Formula & Symmetry & System & Functional & Remark & Result & lab value \\
\hline
NbLaSr$_2$O$_6$ & R$\bar{3}$ & - & HSE06 & - & ΔH$_f$ -3.16 eV atom⁻¹ & - \\
NiPtGeSi & Pmn2$_1$ & - & r²SCAN & - & electron-phonon coupling constant λ 0.322; electronic mean free path ℓ at room temperature 8.577 nm & - \\
CdLiCsS$_2$ & P3m1 & - & LDA (VWN) & - & conduction-band effective mass 0.20 mₑ & - \\
Na4RaP2 & R-3m & -1% uniaxial strain along [1-100] & PET-MAD-S 1.6+D3(BJ) (machine-learned potential) & - & E$_{strain}$ 0.493 meV atom⁻¹; uniaxial stress (+ tensile, − compressive) -0.636 GPa & - \\
Al$_2$Ga$_4$N$_4$SbP & Cm & - & PET-OMat-S (machine-learned potential) & - & aggregate shear-wave velocity V$_S$ 3.502 km/s; Debye characteristic temperature from elastic data 470.4 K & - \\
Pt$_3$STe$_3$Se$_2$ & R3 & - & r²SCAN+D3(BJ) & - & atomic volume 22.0 Å3/atom & - \\
Cu2GaBTeSe3 & P1 & - & GGA-PBEsol & doubtful & low-frequency dielectric constant 13.4 & - \\
InRhIrTa & I$\bar{4}$m2 & - & GGA-PBEsol & - & lowest zone-centre optic mode frequency (negative when imaginary) 90.22 1/cm; phonon-limited basal-plane resistivity at room temperature 91.42 μΩ-cm; phonon-limited resistivity along the c axis at room temperature 16.24 μΩ-cm; electron-phonon coupling constant λ 0.242; electronic mean free path ℓ at room temperature 9.396 nm & - \\
Ga$_6$InP$_7$ & Imm2 & - & MACE-MPA-0 (machine-learned potential) & - & arithmetic mean of the Voigt and Reuss shear moduli 40.33 GPa; Hill-averaged Young's modulus 103.2 GPa; Poisson's ratio ν$_H$ in the Hill approximation 0.279; Vickers hardness H$_V$ from an empirical formula 6.090 GPa; polycrystalline longitudinal elastic wave velocity v$_l$ 5.668 km/s; aggregate shear-wave velocity V$_S$ 3.136 km/s & - \\
InSc$_2$N$_3$ & P2$_1$/m & - & PET-OMAD-S (machine-learned potential) & - & incompressibility 190 GPa & - \\
ScTi5 & P-62m & - & GGA-PBEsol & - & ΔH$_f$ 0.03 eV atom⁻¹ & - \\
SnTiZrS$_6$ & P3m1 & uniaxial [11$\bar{2}$0] strain of +1% & r²SCAN+D3(BJ) & without LO-TO splitting & highest-frequency Γ mode without LO–TO splitting 372 1/cm & - \\
Zn3S2Te & I-4m2 & - & PET-OMat-S (machine-learned potential) & - & atomic volume 23.1 Å3/atom & - \\
SnCdPb$_2$Te$_4$ & P4mm & - & r²SCAN & - & lowest zone-centre optic mode frequency (negative when imaginary) -42.47 1/cm & - \\
Ag$_2$Y$_2$Se$_3$S & Cm & at 2 GPa & HSE06 & - & computed band gap 2.57 eV & - \\
Hg$_3$MgSe$_2$Te$_2$ & Cmm2 & - & HSE06 & - & computed band gap 0.64 eV & - \\
LaAlF6 & Fm-3m & - & r²SCAN+D3(BJ) & - & computed min. direct gap 7.285 eV & - \\
bcc V & - & uniaxial [111] strain of -0.75% & GGA-PBEsol & - & atomic volume 12.9 Å3/atom & unstrained V (Im-3m): volume 13.83 Å³/atom (diffraction) \\
MgLi$_2$GeTe$_4$ & I$\bar{4}$ & (001)-plane biaxial strain: +2%, cell clamped out of plane & r²SCAN & - & average distance from each atom to its closest neighbor 2.697 Å; minimum first-shell distance around Te 2.613 Å; longest Te bond length in the first coordination shell 2.917 Å & - \\
Pd6Cu2AgZn3 & P-1 & - & HSE06 & - & atomic volume 14.5 Å3/atom & - \\
Cd4SSe2Te & P-4m2 & at 4 GPa & GGA-PBEsol & - & atomic volume 26.6 Å3/atom & - \\
TiSn3S5Se3 & P3m1 & - & optPBE-vdW & - & ΔH$_f$ -0.64 eV atom⁻¹ & - \\
2H-WTe$_2$ & P6$_3$/mmc & uniaxial [0001] strain of -1% & r²SCAN+rVV10 & - & lowest zone-centre optic mode frequency (negative when imaginary) 22.91 1/cm; average lattice thermal conductivity at room temperature 17.59 W/m·K; κ$_{ph}$(300 K) perpendicular to the c axis 25.06 W/m·K; κ$_{ph}$ ∥ c at room temperature 2.662 W/m·K; average κ$_L$ at room temperature (isotopically pure) 18.15 W/m·K & - \\
Sr$_4$GeTe$_5$ & I4/mmm & lattice parameters set to Sr$_4$SnTe$_5$ values & evGW0@r²SCAN & - & computed band gap 1.60 eV & - \\